Simulation summary

Q: What does DFT (r2SCAN) give for NiSn2 (Fm-3m)?
A: The net magnetization is 0.0 μ_B/atom.

Q: What does r²SCAN+rVV10 give for orthorhombic Zn2GaO3(NO3) (Cmc21)?
A: The V/N is 12 Å^3/atom.

Task: estimate the r²SCAN+rVV10 result for monoclinic MgV2Se4 (C2/c).
Answer: largest atom-resolved magnetic moment 1.85 μB, magnetization 0.32 T, unsigned degree of spin polarisation at EF 100 % and energy of the lowest non-ferromagnetic order relative to the ferromagnetic state 7 meV per magnetic atom

Task: estimate the r²SCAN+U result for pyrochlore Er2Mn2O7 (remark: 4f moments left out).
Answer: net magnetization 0.5 μ_B/atom
Experiment gives Er2Mn2O7 (Fd-3m) a saturation moment per atom of 1.718 μB (polycrystal, 2 K, magnetisation to 7 T).

Task: estimate the DFT (r2SCAN) result for monoclinic CuIrO3 (P2/m).
Answer: calculated density 9.28 g cm⁻³, signed distance to the hull of all other phases (positive above) 57 meV/atom, cohesive energy 4.73 eV atom⁻¹ and N(EF) 0.32 per eV per atom

Q: What does DFT (r2SCAN) give for monoclinic K5SiN3 (P21/m)?
A: The V/N is 34 Å^3/atom.

Task: estimate the r²SCAN+rVV10 result for monoclinic ZnRh2SnO6 (C2/m).
Answer: V/N 12 Å^3/atom

Q: What does hybrid DFT (HSE06) give for orthorhombic LiZrON (Cmcm)?
A: The theoretical direct band gap is 3.46 eV and the theoretical fundamental gap including spin–orbit effects is 3.12 eV.

Q: What does DFT (r2SCAN) give for hexagonal Mn3Fe3BAs2 (P-62m)?
A: The theoretical energy gap is 0.0 eV.

Task: estimate the r²SCAN+rVV10 result for tetragonal In2WO5(O2) (P4/nmm).
Answer: theoretical energy gap 0.0 eV

Task: estimate the r²SCAN+rVV10 result for BiGaZrO5 (C2) (no spin).
Answer: theoretical direct band gap 2.77 eV

Task: estimate the r²SCAN+rVV10 result for trigonal ScIn5S4 (P3m1).
Answer: ΔHf -0.8 eV atom⁻¹

Task: estimate the DFT (r2SCAN) result for orthorhombic GaSi3 (Pmma).
Answer: ΔHf 0.1 eV atom⁻¹

Task: estimate the DFT (r2SCAN) result for cubic KSr3AlTiRu2O12 (Fd-3m).
Answer: shear modulus of elasticity 113 GPa and Young modulus 281 GPa

Task: estimate the DFT (r2SCAN) result for the (1 1 0) cubic NaFeCr4S8 surface (F-43m).
Answer: surface formation energy 0.7 J/m²

Task: estimate the r²SCAN+rVV10 result for trigonal GaNbMoO7 (P3m1).
Answer: calculated density 4.19 g cm⁻³, signed distance to the hull of all other phases (positive above) 209 meV/atom and cohesive energy 5.78 eV atom⁻¹

Task: estimate the DFT (r2SCAN) result for CaRu2Se5 (Pmn21).
Answer: ΔHf -0.8 eV atom⁻¹

Task: estimate the DFT (r2SCAN) result for the (1 0 0) FeSi-type manganese silicide surface.
Answer: surface formation energy 1.9 J/m²

Q: What does r²SCAN+rVV10 give for AlSnTaO6 (P21212)?
A: The ΔHf is -2.8 eV atom⁻¹.

Q: What does DFT (r2SCAN) give for Ba3Sb2P4 (P-1)?
A: The V/N is 30 Å^3/atom.

Task: estimate the DFT (r2SCAN) result for Ga3C (P6/mmm).
Answer: calculated density 5.74 g cm⁻³, signed distance to the hull of all other phases (positive above) 257 meV/atom, cohesive energy 3.78 eV atom⁻¹ and N(EF) 0.33 per eV per atom

Q: What does r²SCAN+rVV10 give for FePdAl2 (Fm-3m) (no spin)?
A: The calculated density is 7.10 g cm⁻³, the cohesive energy is 4.68 eV atom⁻¹ and the N(EF) is 0.547 per eV per atom.

Task: estimate the hybrid DFT (HSE06) result for trigonal Li3CaV3O3H9F23 (P3).
Answer: net magnetization 0.0 μ_B/atom

Q: What does DFT (r2SCAN) give for hexagonal Fe2Al2Si3 (P63/mmc) (remark: the magnetic order is undecided)?
A: The net magnetization is 0.0 μ_B/atom.

Task: estimate the PET-OMat, harmonic, on a structure that the potential relaxed and DFT didn't result for orthorhombic Ba3SrO3 (Pmmn).
Answer: MLIP-predicted lowest ω_opt(Γ) (< 0 if imaginary) 9 cm⁻¹, ω_max(Γ) (MLIP, no LO-TO splitting) 384 cm⁻¹, lowest cell-doubling zone-boundary phonon frequency (MLIP, imaginary modes shown as negative) -53 cm⁻¹, wavenumber of the largest imaginary mode from a machine-learned force field (written as negative, 0 if absent) -53 cm⁻¹ and phonon ω_max (MLIP) 399 cm⁻¹

Q: What does DFT (r2SCAN) give for MgInN (P-3m1)?
A: The V/N is 17 Å^3/atom.

Q: What does DFT (r2SCAN) give for trigonal K4TiSiF12 (P-3m1)?
A: The theoretical energy gap is 5.3 eV.

Q: What does DFT (r2SCAN) give for orthorhombic Na2PtZrO5 (Pnma)?
A: The ΔHf is -2.0 eV atom⁻¹.

Task: estimate the r²SCAN+rVV10 result for orthorhombic CuMnVSe4 (Imma).
Answer: net magnetization 0.7 μ_B/atom

Task: estimate the DFT (r2SCAN) result for the (111) surface of Ge3N4 (Fddd).
Answer: surface formation energy 1.4 J/m²

Task: estimate the DFT (r2SCAN) result for monoclinic SrGePN3 (P21/c).
Answer: calculated density 4.62 g cm⁻³, signed distance to the hull of all other phases (positive above) 144 meV/atom and cohesive energy 4.64 eV atom⁻¹

Task: estimate the r²SCAN+rVV10 result for the (0001) hexagonal RbLa2C6O6N6Cl surface (P63/m) (alternative termination).
Answer: surface formation energy 0.4 J/m²